cubic strontium titanate; GW (G₀W₀@PBE); calculated bandgap energy: 3.31 eV; vs lab value: band gap = 3.2 eV (bulk)
L12 Pd3Au (space group Pm-3m), -1% biaxial strain in the (110) plane; PW91; density of states N(E) averaged over approximately EF ± 0.2 eV: 1.309 states/eV per atom
orthorhombic Co1 Ir1 Pt1 Ru1 Si8 (space group Pmm2); RPBE; density of states N(E) averaged over approximately EF ± 0.4 eV: 0.320 states/eV per atom
tetragonal Al1 Bi2 O6 Sc1 (space group P4/mmm); PBE0; calculated bandgap energy: 2.45 eV
hexagonal ordered GaTe0.5Se0.5 (space group P-6m2), P-6m2 order with 5% unlike pairs; SevenNet-l3i5+D3(BJ) (machine-learned potential); V/N: 27.6 A^3/atom
orthorhombic Al2 Mo1 Ti1 (space group Pmmm), at 3 GPa; DFT-PBEsol; lattice parameter a: 2.708 Å; b lattice parameter: 4.075 Å; length of lattice vector c: 5.421 Å; ρ: 5.489 g/cm³; avg. NN distance rNN: 2.685 Å; mean Mo-site bond distance (CN = 12): 2.760 Å
orthorhombic B1 Ga1 N1 Sb1 (space group Pmn21); DFT-PBEsol; formation energy from the elements: 0.01 eV/atom
ordered WSe1.5S0.5, 2D form, +3% uniaxial strain along a shortest lattice vector; GFN1-xTB (tight binding); effective mass of electrons: 0.43 m_0
Sr2PbSnO6 (space group I4/m); B3LYP; calculated bandgap energy: 2.12 eV
α-tin, -1% biaxial strain in the (001) plane; LAK; V/N: 37.6 A^3/atom; vs lab value: unstrained Sn (Fd-3m): volume = 34.19 Å³/atom (diffraction)
laffittite (AgHgAsS3), -4.5% biaxial strain in the (001) plane; LAK; calculated bandgap energy: 1.76 eV; vs lab value: unstrained AgHgAsS3 (Cc): band gap = 1.9 eV (powder)
B20 MnSi (space group P213), +1.6% uniaxial strain along [111]; DFT (r2SCAN) (remark: doubtful: the run may have ended in a false, metastable or unconverged electronic or spin state); net spin moment: 0.95 μB/atom; vs lab value: unstrained MnSi (B20, P213): saturation moment per atom = 0.2 μB (spontaneous moment per Mn; helimagnetic in zero field)
cubic Co3 Mn1 (space group Pm-3m); MEAM (force field); bulk elastic modulus: 190 GPa
orthorhombic Al1 Ga1 N3 Sc1 (space group Imm2); MACE-MPA-0 (machine-learned potential) (remark: without LO-TO splitting); highest optical phonon frequency at Γ: 592 cm^-1
orthorhombic O4 Ti1 V1 (space group Pmmm), -1% biaxial strain in the (001) plane; DFT-PBE; lattice parameter a: 2.881 Å; b lattice parameter: 6.469 Å; length of lattice vector c: 6.567 Å; ρ: 4.418 g/cm³; avg. NN distance rNN: 1.930 Å; minimum distance from Ti to its nearest neighbors: 1.921 Å
monoclinic ordered W0.125Mo0.875N (space group P2/m); SevenNet-0 (machine-learned potential); V/N: 10.2 A^3/atom